Ni$_3$TeP$_3$Cl$_3$ (R3, no. 146) / PBE+D3(BJ) / energy of formation -0.2 eV/atom
MgBi$_2$O$_6$ (P4$_2$/mnm, no. 136) / r²SCAN+D3(BJ) / energy of formation -1.4 eV/atom
(110) zinc blende HfC surface, 8.9 Å thin film / PET-OMAD-S+D3(BJ) (machine-learned potential) / surface energy 2.4 J/m2; vs measured: HfC (phase not stated): mean surface energy 1.825 J/m² (1773 K, multiphase equilibrium)
Zr$_3$TaC$_4$ (Pm$\bar{3}$m, no. 221) / r²SCAN+D3(BJ)-ATM / bulk modulus 261 GPa
LaNi$_2$P$_2$ (I4/mmm, no. 139), neutral phosphorus vacancy (V$_{\mathrm{P}}$), supercell size: 25 atoms / PBE / density of states within about 0.4 eV of the Fermi level 0.534 states/eV per atom
Ga$_5$AlPAs$_5$ (Pm, no. 6), iron on the gallium site (Fe$_{\mathrm{Ga}}$) (site 1 of 5), 1 out of 10 / revPBE (remark: doubtful: the moment doesn't fit the electron count, so bands are partly filled on this k-mesh) / calculated gap between filled and empty levels 0.000 eV
ordered CuTe$_{0.5}$Se$_{0.5}$ (P3m1, no. 156), chlorine on the selenium site (Cl$_{\mathrm{Se}}$) (site 3 of 3), 16.7% Cl substitution / LDA / density of states within about 0.4 eV of the Fermi level 0.403 states/eV per atom
ScZnInO$_4$ (Imma, no. 74), gallium on the scandium site (Ga$_{\mathrm{Sc}}$), 1 out of 4 / PBE / substitution energy 4.2 eV
Cu$_3$Sn (P6$_3$/mmc, no. 194) / PBEsol / density of states within about 0.4 eV of the Fermi level 0.257 states/eV per atom
La$_8$O$_4$SeS$_7$ (P1, no. 1) / PBEsol / energy of formation -2.7 eV/atom
Bi2InSbTe6 (Pm), sheet, 1 layer / HSE06 / calculated smallest direct gap 1.278 eV
ZrO2 (P42/nmc), (100) surface, 7.2 Å film / PBE / electron affinity 2.3 eV; vs measured: ZrO2 (phase not stated): electron affinity 2.4 eV
Zr$_2$AlC MAX phase (P6$_3$/mmc, no. 194), neutral interstitial aluminum (Al$_{\mathrm{i}}$), supercell size: 32 atoms / PBE / density of states within about 0.4 eV of the Fermi level 0.345 states/eV per atom
Li$_5$GaN$_2$Te (P4/mmm, no. 123), chlorine on the tellurium site (Cl$_{\mathrm{Te}}$), 1 out of 4 / PBEsol / substitution energy -1.4 eV
Nb$_3$MoCo$_8$ (P$\bar{4}$m2, no. 115) / MACE-MPA-0 (machine-learned potential) / volume 13 Å³/atom
W$_2$MoGe$_2$Si$_4$ (Fmm2, no. 42) / r2SCAN / volume 14 Å³/atom
wolframite-type MnMoO$_4$ / PBEsol+U (remark: doubtful) / calculated widest gap near the Fermi level 0.879 eV
ordered W$_{0.5}$Mo$_{0.5}$Si$_2$ (P2, no. 3), niobium on the tungsten site (Nb$_{\mathrm{W}}$) (site 2 of 2), 1 out of 6 / PBEsol / lattice constant a 4.599 Å / lattice constant b 6.562 Å / lattice constant c 7.968 Å / mean distance from the doped site to its 10 nearest neighbours 2.628 Å / change in volume per atom 0.570 %
(100) ZrSiS surface (P4/nmm, no. 129), 5.3 Å thin film / HSE06 / calculated band gap 0.0 eV; vs measured: bulk ZrSiS (tetragonal layered, P4/nmm): band gap 0 eV (metallic, no gap)
(110) TaNbWC$_3$ surface (I4mm, no. 107), 8.8 Å thin film / LDA / mean distance to the nearest neighbour 2.098 Å / distance between the film's outermost nuclei 6.711 Å / shortest distance between two atoms 2.007 Å
CaPd$_2$As$_2$ (P4/mmm, no. 123) / r2SCAN / volume 19 Å³/atom
TaW (Cmmm, no. 65) / PET-OMat-S (machine-learned potential) / energy of formation -0.1 eV/atom
(0001) D019 Ti$_3$Al surface, 4.6 Å thin film / EAM (force field) / surface energy 1.3 J/m2
FeTeO$_4$F (C2/c, no. 15) / SevenNet-0 (machine-learned potential) (remark: not the ground state) / volume 15 Å³/atom